DFT results

HSEsol gives Bi2Mo3O12 [P21/c] a calculated direct gap Eg^dir of 3.74 eV. Measurements on it find a band gap of 2.88 eV.
B3LYP predicts that TlAsS2 [P21/c] (remark: it relaxed far from the starting structure) has a calculated direct gap Eg^dir of 2.99 eV. As measured, it has a band gap of 1.8 eV (lorandite).
AM05 predicts that spinel Ge3N4 has a calculated direct gap Eg^dir of 2.19 eV.
DFT (PBEsol) predicts that C15 HfCo2 [Fd-3m] has a lattice constant a of 6.768 Å. In the lab, it shows a = 6.896 Å (C15, 298 K).
HSE06+D3 gives Sr5Nb4O15 [P-3c1] a heat of formation of -3.10 eV/atom.
BLYP gives InSb (remark: without LO-TO splitting) a highest Γ-point phonon frequency of 152 cm^-1. In the lab, InSb (F-43m) shows a highest zone-centre phonon of 184.8 cm⁻¹.
revPBE gives GdFeO3 [Pnma] a heat of formation of -2.24 eV/atom. Experiment gives it a formation enthalpy of -1370 kJ/mol (compiled experimental thermochemistry).
RPBE gives hcp Mg a lattice constant a of 3.230 Å and a unit-cell edge length c of 5.247 Å. As measured, it has a = 3.209, c = 5.21 Å (hcp, 298 K).